Calculations on Ga2Sb (space group P63/mmc) (+2.4% uniaxial strain along [0001]) with SCAN yield a V/N of 21.7 Å3/atom. Calculations on Mn3Mg2STe4 (space group R3m) with AK13 (remark: not the ground state) yield a largest atomic spin magnetic moment of 4.590 Bohr magnetons. Calculations on Sn2PtS4Se2 (space group C2/m) (+1% biaxial strain in the (100) plane) with PET-OMat-S+D3(BJ) (machine-learned potential) yield a V/N of 22.1 Å3/atom. Calculations on Au$_{4}$Cs$_{2}$KRbSe$_{4}$ (space group Imm2) (+1% uniaxial strain along [100]) with PBEsol yield a mean clamped-ion dielectric constant of 4.836 and a mean long-wavelength refractive index of 2.199. With B1WC, we obtain for LiTlO2 (space group P3m1) a theoretical lowest direct bandgap of 2.191 eV. Calculations on BiAlO2S (space group P4mm) with BEEF-vdW yield a directionally averaged hole effective mass (harmonic mean) of 0.635 m_0, a shear modulus (VRH average) of 51.04 GPa, an E$_{VRH}$ of 131.9 GPa, a C11 of 190.8 GPa and a C12 of 114.8 GPa. With rigid-ion Morse (force field), we obtain for O$_{3}$TiZn (space group P-1) a V/N of 14.1 Å3/atom. With HSE06, we obtain for Ta3Pt4 (space group I4/mmm) a theoretical electronic band gap of 0.00 eV. With AM05, we obtain for NbAl3 (space group P4/mmm) a V/N of 16.4 Å3/atom. Calculations on Br$_{2}$LiO$_{4}$Sb$_{3}$ (space group Amm2) (on the lattice of LiSb3O4Cl2) with r²SCAN (remark: without LO-TO splitting) yield a highest optical phonon frequency at Γ of 577 cm^-1. With HSE06, we obtain for Hf2S (space group P63/mmc) (-1.2% uniaxial strain along [11-20]) (remark: doubtful) an electronic density of states near the Fermi level (within about 0.2 eV) of 0.350 states/eV per atom. With r²SCAN, we obtain for Cd2Hg2SeTe3 (space group R3m) a V/N of 33.8 Å3/atom. With HSE06, we obtain for Ge$_{2}$Si (space group Imm2) a theoretical electronic band gap of 1.05 eV. With r²SCAN, we obtain for AsNb (space group I4$_{1}$md) (+2% biaxial strain in the (110) plane, other dimensions held) a mean nearest-neighbor separation of 2.639 Å, a minimum first-shell coordination distance d$_{min}$ of As of 2.639 Å and a first-shell As bond distance (max.) of 2.685 Å. With vdW-DF3-opt1, we obtain for In$_{2}$Se (space group C2/m) an electronic density of states near the Fermi level (within about 0.2 eV) of 0.218 states/eV per atom. Calculations on C$_{2}$SiTi (space group P3m1) with PET-MAD-S 1.6 (machine-learned potential) yield a bulk modulus B of 187 GPa. With r²SCAN+D3(BJ), we obtain for In2Ga2STe2Se (space group Pm) (remark: doubtful) an average electron effective mass of 0.20 m_0. Calculations on ZrTiSn (space group P4/nmm) with PBEsol (remark: without LO-TO splitting) yield a highest optical phonon frequency at Γ of 282 cm^-1. With r²SCAN, we obtain for La$_{2}$RhSe (space group R-3m) an electronic density of states near the Fermi level (within about 0.2 eV) of 0.610 states/eV per atom, a ⟨v$_{F}$⟩ of 4.064 10⁵ m/s, an orientationally averaged unscreened plasma frequency of 3.564 eV, an ab-plane unscreened plasma frequency of 3.496 eV, an intraband plasma energy for polarisation parallel to the c axis of 3.695 eV and a ⟨ρλ⟩ (orientational average) of 18.49 10⁻¹⁶ Ω m². Calculations on ordered Sc$_{0.5}$Al$_{0.5}$N (space group P3m1) (-1.6% biaxial strain in the (0001) plane) with r²SCAN yield a lattice parameter along the a axis of 3.252 Å, a cell parameter along the c axis of 10.64 Å, a density of 3.406 g cm⁻³, a mean nearest-neighbor separation of 1.947 Å, a minimum first-shell coordination distance d$_{min}$ of Sc of 2.018 Å and a first-shell Sc bond distance (max.) of 2.156 Å. Calculations on AuC$_{2}$SV$_{4}$ (space group P-6m2) with OFR2 yield an electronic density of states near the Fermi level (within about 0.2 eV) of 0.688 states/eV per atom. Calculations on ClLiO$_{2}$ (space group Cmcm) (at 3 GPa) with PET-OMat-S+D3(BJ) (machine-learned potential) (remark: without LO-TO splitting) yield a highest optical phonon frequency at Γ of 811 cm^-1. Calculations on MgPb$_{2}$S$_{2}$Se (space group P-3m1) with LDA (VWN) (remark: doubtful: the gap is so narrow that the bands may be inverted) yield a directionally averaged hole effective mass (harmonic mean) of 0.234 m_0. With r²SCAN, we obtain for IrRh (space group P-3m1) an in-plane ρ$_{0}$ × λ (⊥ c) of 4.644 10⁻¹⁶ Ω m² and an out-of-plane (c-axis) ρλ product of 2.883 10⁻¹⁶ Ω m². Calculations on CaGa$_{3}$La$_{2}$ (space group P4/mmm) (-2.4% uniaxial strain along [001]) with PBEsol yield a lowest zone-center optical phonon frequency (negative if imaginary) of 55.86 cm^-1. With r²SCAN, we obtain for CsO (space group Cmce) (+2.25% uniaxial strain along [010], other dimensions held) a lowest zone-center optical phonon frequency (negative if imaginary) of 34.15 cm^-1, a mean clamped-ion dielectric constant of 2.998 and a mean long-wavelength refractive index of 1.732. With vdW-DF2, we obtain for Mo$_{3}$S$_{5}$Se (space group R3) a V/N of 21.4 Å3/atom. With r²SCAN, we obtain for NbSi$_{6}$TiW (space group P2) a room-temperature resistivity of 34.3 μΩ·cm. Calculations on CaGePPd$_{2}$ (space group I4mm) with PBEsol yield a C33 of 183.0 GPa, a C44 of 48.10 GPa, an orientationally averaged unscreened plasma frequency of 4.620 eV, an ab-plane unscreened plasma frequency of 4.082 eV, an intraband plasma energy for polarisation parallel to the c axis of 5.541 eV and a ⟨ρλ⟩ (orientational average) of 13.34 10⁻¹⁶ Ω m². With vdW-DF-cx, we obtain for hcp Ga (space group P63/mmc) a V/N of 18.9 Å3/atom. When Ga (Cmcm) is measured, the volume is 18.63 Å³/atom (220 K, diffraction). Calculations on GeSiTa (space group C2/c) with r²SCAN+SOC yield a theoretical electronic band gap of 0.00 eV. Measurements on GeSiTa (phase not stated) find a band gap of 0 eV (metallic, no gap). Calculations on MgHfPtZn (space group F-43m) (-1.5% biaxial strain in the (001) plane) with MACE-MPA-0 (machine-learned potential) (remark: without LO-TO splitting) yield a highest optical phonon frequency at Γ of 265 cm^-1.